SevenNet-l3i5 (machine-learned potential) run on CdZn2Se2Te in P3m1 finished: V/N = 27.6 Å³ per atom
SCAN+rVV10 run on D03 Cu3Al, biaxial ε_∥ = +0.75%, (110) plane finished: V/N = 11.9 Å³ per atom
r²SCAN run on MgCd3S3Te in P3m1 finished: V/N = 27.0 Å³ per atom
HSE run on RhCd3Cu4 in I4/mmm, tetragonal finished: V/N = 15.3 Å³ per atom
PET-OMat-S+D3(BJ) (machine-learned potential) run on C20H18F2N2O4 in P-1, triclinic, at a pressure of 0.5 GPa (remark: doubtful) finished: V/N = 8.6 Å³ per atom
GGA-PBEsol run on A15 Mo3Al, -2% axial strain in the [111] direction finished: V/N = 14.8 Å³ per atom
SOGGA run on Ti4CoPd in P4/mmm, tetragonal finished: V/N = 14.5 Å³ per atom
MACE-MPA-0 (machine-learned potential) run on Ta3Cu5 in P4/mmm, tetragonal, biaxial ε_∥ = +0.8%, (001) plane finished: V/N = 14.4 Å³ per atom
r2SCAN+D3(BJ) run on ZrTiSe2Te2 in P3m1, trigonal, at a pressure of 3 GPa finished: V/N = 24.4 Å³ per atom
GGA-PBEsol run on LuZr4TiGe4 in P4/m finished: V/N = 18.8 Å³ per atom
r2SCAN+rVV10 run on SrPdS2O in Cmcm, orthorhombic finished: V/N = 18.4 Å³ per atom
r²SCAN run on HfZr2Co9 in R-3m, rhombohedral, biaxial ε_∥ = +2%, (0001) plane finished: V/N = 12.9 Å³ per atom
GGA-PBEsol run on Zr5PtFe4 in P4/mmm, tetragonal, spin-unpolarized finished: V/N = 15.8 Å³ per atom
PET-MAD-S 1.6 (machine-learned potential) run on CdHg2ZnTe4 in R3m, rhombohedral finished: V/N = 27.2 Å³ per atom
HSE06+D3 run on PbBr4 in C2/c, monoclinic, at a pressure of 8 GPa finished: V/N = 26.5 Å³ per atom
HSE run on MgCd2Hg2Te5 in I-4m2, tetragonal, +1% axial strain in the [001] direction finished: V/N = 35.1 Å³ per atom
PET-OMat-S (machine-learned potential) run on FeSeO in P2_1/c, monoclinic finished: V/N = 15.9 Å³ per atom
r²SCAN run on Ba5P2OSe in P4/mmm finished: V/N = 33.8 Å³ per atom
MS0 run on Co2N in Pnnm (remark: doubtful: it relaxed to a cell whose proportions differ from the given one's by over 8%) finished: V/N = 8.9 Å³ per atom; vs lab value: volume = 9.52 Å³/atom (diffraction)
GGA-PBEsol run on InAl5P2As4 in P3m1, at 1.5 GPa finished: V/N = 22.5 Å³ per atom
SevenNet-0+D3(BJ) (machine-learned potential) run on C6H4BClF3NO2 in C2/c, monoclinic finished: V/N = 11.4 Å³ per atom; vs lab value: volume = 12.17 Å³/atom (120 K, diffraction)
GGA-PBEsol run on Zn2SSe in Cm, monoclinic finished: V/N = 20.8 Å³ per atom
r²SCAN run on InGa5Al2As8 in C2, monoclinic, at a pressure of 4.5 GPa finished: V/N = 22.2 Å³ per atom
HSE run on CoPt2AgAl4 in Pmmm, orthorhombic (remark: doubtful: it relaxed to a cell whose proportions differ from the given one's by over 8%) finished: V/N = 14.3 Å³ per atom
GGA-PBEsol run on Cu2BaNb2O7 in I4/mmm, tetragonal finished: V/N = 12.7 Å³ per atom
LDA run on Sr2OTe in P4/nmm, tetragonal finished: V/N = 25.6 Å³ per atom
PET-MAD-S 1.6 (machine-learned potential) run on Nb6CuAsP in P-6, hexagonal, biaxial ε_∥ = +2.4%, (0001) plane finished: V/N = 16.9 Å³ per atom
vdW-DF-C09 run on WCl3Br in C2/m, monoclinic, at a pressure of 0.5 GPa finished: V/N = 22.6 Å³ per atom
LDA run on Na2TaBr6 in Fm-3m finished: V/N = 27.3 Å³ per atom
HSE run on Ga5Al2Sb7 in I-4m2, tetragonal, +2.4% axial strain in the [001] direction finished: V/N = 29.3 Å³ per atom
MACE-MPA-0 (machine-learned potential) run on Na2AlGaSSe3 in P1, triclinic finished: V/N = 25.9 Å³ per atom
BLYP run on Cu3AgCd2Si2Te8 in C2, monoclinic finished: V/N = 31.6 Å³ per atom